DFT results

[r²SCAN] sphalerite (SZn), +1% biaxial strain parallel to (111), zero out-of-plane strain: calculated band gap = 2.59 eV; vs measured: unstrained SZn (sphalerite, F-43m): band gap 3.6 eV
[HSE] TiNi5 (Cmmm), -3% uniaxial strain along [001], other dimensions held: calculated band gap = 0.00 eV
[GGA-PBEsol] ordered NaZnP0.5As0.5 (P-6m2): calculated band gap = 0.67 eV
[SCAN] ordered InAs0.5P0.25Sb0.25 (I-4): calculated band gap = 0.00 eV
[r²SCAN] Mg2O4Pd (Cmmm): calculated band gap = 1.94 eV
[LAK] Ga2AlN3 (I-4m2), -1.6% uniaxial strain along [110]: calculated band gap = 3.12 eV; vs measured: Ga2AlN3 (alloy, P63mc): band gap 4.09 eV (film, photoluminescence peak)
[HSE] AgAl5NbTi (P4/mmm): calculated band gap = 0.00 eV
[r2SCAN+D3(BJ)] O2Ta (P-3m1): calculated band gap = 0.00 eV; vs measured: O2Ta (P42/mnm): band gap 0.3 eV (film, spectroscopic ellipsometry)
[HISS+SOC] Ba3Lu4O9 (R3), [1-100]–[0001] shear strain: +2.25%: calculated band gap = 5.69 eV; vs measured: unstrained Ba3Lu4O9 (R3): band gap 5.64 eV (powder, diffuse reflectance)
[evGW0@PBEsol] C3In2N6 (C2/m): calculated band gap = 2.80 eV
[HSE03] Ag2Al3Sc (P6/mmm), using the ScCu2Al3 cell parameters: calculated band gap = 0.00 eV
[HSE] C38-type AlGeMn, +2% axial strain in the [001] direction: calculated band gap = 0.00 eV; vs measured: unstrained AlGeMn (P4/nmm): band gap 0 eV (metallic, no gap)